| crystal | space group | system | experiment | functional | remark | result |
|---|---|---|---|---|---|---|
| MgZrNi2 | - | (010) thin film, ~10 Å thick, indexed on the ordered crystal's axes, outermost Mg replaced by Zn | - | DFT (LDA) | - | electronic DOS in a window of about ±0.2 eV centered on the Fermi energy 0.787 states/eV per atom |
| Sr2ZnO2I2 | I4/mmm, #139 | - | - | rVV10 | - | cell volume per atom 23.9 Å³ per atom |
| AgCu2 | P-3m1, #164 | - | - | DFT-HSE06 | doubtful: it includes the strain energy of another functional's geometry | ΔE_f 0.09 eV per atom |
| Ba2In2O5 | C2/c | - | Ba2In2O5 (Ima2): optical gap = 2.94 eV (at an unstated temperature, by diffuse reflectance spectroscopy, on a polycrystal) | WC | - | calculated maximum bandgap in the neighbourhood of the Fermi energy 0.825 eV; calculated energy of the lowest unoccupied state relative to the highest occupied state 0.825 eV |
| BaCaY4O8 | F-43m | - | - | WC | - | modulus of rigidity (Hill average) 40.76 GPa; VRH Young's modulus 109.4 GPa; highest phonon frequency at q = 0 for the cell used in the calculation 573.0 cm⁻¹; ν (Hill average) 0.342; longitudinal sound speed in the polycrystalline material 5.990 km s⁻¹; transverse wave speed c_T in a polycrystalline solid 2.934 km s⁻¹ |
| GaGeS | C2/m, #12 | - | - | rev-vdW-DF2 | - | cell volume per atom 22.7 Å³ per atom |
| PbB2Se4 | I422, #97 | point defect P_{Se}, 1/16 substitution | - | DFT-r2SCAN | - | a-axis length 7.517 Å; c 5.495 Å; average nearest-neighbor distance at the 2-coordinate dopant site 1.962 Å; lattice volume change on a per-atom basis -0.753 % |
| Ag2ZnSi2 | C2/m | - | - | optB88-vdW | - | electronic DOS in a window of about ±0.4 eV centered on the Fermi energy 0.328 states/eV per atom |
| Pt3Zn2 | R-3m, #166 | - | - | DFT-PBEsol | - | electronic DOS in a window of about ±0.2 eV centered on the Fermi energy 0.525 states/eV per atom |
| Y3AgIn5 | P31m, #157 | - | - | DFT (LDA) | - | electronic DOS in a window of about ±0.4 eV centered on the Fermi energy 0.457 states/eV per atom |
| Mg2Al3GaS4Se4 | P1, #1 | - | - | TASK | - | m_e* 0.85 m₀ |
| TaAu4 | I4/m, #87 | - | - | DFT-HSE06 | - | cell volume per atom 17.3 Å³ per atom |
| Nb3WMo6 | P21/m, #11 | (1 0 0)-oriented surface, 15.0 Å thick layer | - | DFT-HSE06 | doubtful: it includes the strain energy of another functional's geometry | surface energy per unit area 3.33 J m⁻² |
| ZnGaAlS4 | I-4, #82 | point defect Bi_{Zn}, 1/5 substitution | - | DFT-PBEsol | - | total magnetization of the cell 0.998 μ_B; maximum local spin moment 0.272 μ_B |
| HfZr2TaS8 | C2/m, #12 | point defect Bi_{S} (site 3 of 4), 1/16 substitution | - | r2SCAN+SOC | - | electronic DOS in a window of about ±0.4 eV centered on the Fermi energy 0.369 states/eV per atom |
| Y2RhSi3 | P63/mmc | Hf substituting for Y (next to 12 Si), 1 in 8 | - | r2SCAN+D3(BJ)-ATM | - | electronic DOS in a window of about ±0.4 eV centered on the Fermi energy 0.274 states/eV per atom |
| GaAl4P4As | Cm | - | - | DFT-PBEsol | - | calculated band-gap energy 1.35 eV |
| Ti2MnFe | Fm-3m, #225 | (1 1 0)-oriented surface, 6.2 Å thick layer | - | DFT-r2SCAN | doubtful | surface energy per unit area 2.09 J m⁻² |
| HfZr4Zn | P4/mmm, #123 | (1 1 0)-oriented surface, 8.9 Å thick layer | - | DFT-PBEsol | - | electronic DOS in a window of about ±0.2 eV centered on the Fermi energy 1.464 states/eV per atom |
| MnPt3O8 | - | two-dimensional crystal | - | PBEsol+DMFT | - | maximum PM-phase persistent d-shell moment 3.012 μ_B; highest instantaneous on-site magnetic moment of the d electrons 3.196 μ_B |
| Sr2Mg6Sn3 | P-62m | (10-10) surface, 14.9 Å film | - | DFT-r2SCAN | - | WF 3.34 eV |
| B2 CoGa | - | - | - | r2SCAN+rVV10 | - | electronic DOS in a window of about ±0.4 eV centered on the Fermi energy 0.573 states/eV per atom |
| TiAu2Zn2 | Cmcm, #63 | - | - | DFT-r2SCAN | - | electronic DOS in a window of about ±0.2 eV centered on the Fermi energy 0.388 states/eV per atom |
| MgLaSb2 | P4/nmm | neutral Mg-on-Sb antisite (8-fold site), 32-atom cell | - | DFT-HSE06 | - | electronic DOS in a window of about ±0.4 eV centered on the Fermi energy 0.421 states/eV per atom |